Crystal; Symmetry; System; observed; Functional; Atomic volume [A^3/atom]
alpha-As2Te3; -; -3% axial strain in the [001] direction; unstrained As2Te3 (C2/m): volume = 28.45 Å³/atom (diffraction); r2SCAN+D3(BJ)+SOC; 28.7
Ba2Te2SeS; P1; +1.2% biaxial strain in the (001) plane; -; PBEsol; 35.4
CsAgH2I4; I422; -; -; MS0; 35.6
Cu5In; P-62m; -; -; HSE06; 13.5
Zr2Ag2GaAl intermetallic; P-6m2, no. 187; -; -; SG4; 18.0
Ti8Mo2NiPt intermetallic; I4/mmm, no. 139; under biaxial strain of -1.5% in the (100) plane; -; r2SCAN; 15.5
B2 F10 Li3 Na1; C2/m, no. 12; under biaxial strain of +0.5% in the (001) plane; -; PBEsol; 11.0
rubidium cadmium bismuth iodide RbCdBiI6; P312, no. 149; at p = 4.5 GPa; -; LDA; 36.0
gallium arsenide GaAs; P42/mnm, no. 136; under biaxial strain of +3.6% in the (001) plane; unstrained GaAs (F-43m): volume = 22.59 Å³/atom (diffraction); SCAN+rVV10; 25.1
Ca1 O5 Te1 Zn1; C2/c, no. 15; -; -; PBEsol; 13.0
ScPt2In intermetallic; I-4m2, no. 119; -; -; HISS; 17.2
Cd4Zn3S6Se; R3m; at 1 GPa; -; Stillinger-Weber (force field); 22.6
scandium nickel silicide ScNi2Si2; I4/mmm, no. 139; -; -; r2SCAN; 13.7
Mg6TiO8; Fm-3m; -; -; LDA; 9.6
V2CuPd5 intermetallic; I4/mmm, no. 139; -; -; SevenNet-0 (machine-learned potential); 14.5
CoMo3 intermetallic; Immm, no. 71; -; -; PBEsol; 14.2
S2 Sn3 Te1; P-3m1, no. 164; -; -; r2SCAN; 26.9
indium phosphide In3P2; R-3m, no. 166; -; -; PET-OMAD-S (machine-learned potential); 21.9
ZrTiSi2; Amm2; -; -; optB86b-vdW; 16.3
calcium scandium bismuth oxide Ca2ScBiO6; R-3, no. 148; -; -; PBEsol; 13.1
Ta2WCu intermetallic; Fm-3m, no. 225; -; -; vdW-DF-cx; 16.0
LaNiGe3; I4mm; -; -; r2SCAN; 18.8
Ba2 N2 Te1; C2/m, no. 12; -; -; HISS; 27.6
TiCu5Sb; P4/mmm; -; -; WC; 14.8
FeAu3 intermetallic; Pmmn, no. 59; -; -; PBEsol; 15.9
B3 BeSe; -; under biaxial strain of +1.2% in the (111) plane; -; SevenNet-l3i5 (machine-learned potential); 17.7
Ti2Rh; I4/mmm; +1% biaxial strain in the (100) plane; -; SCAN+rVV10; 15.2
theta-Ni2Si; P63/mmc, no. 194; -; volume = 10.51 Å³/atom (diffraction); PET-OMat-S (machine-learned potential); 10.9
Ge1 Si2; Imma, no. 74; -0.5% axial strain in the [010] direction; -; revTPSS; 21.0
calcium iridium rhodium nitride Ca2IrRhN2; Pmmm, no. 47; -; -; rMS-RPBEl; 16.9
As1 Ga5 N4; Imm2, no. 44; -; -; r2SCAN; 13.2
cubic Ca2Sn; Fm-3m; -1% uniaxial strain along [001]; -; BLYP+D3; 34.3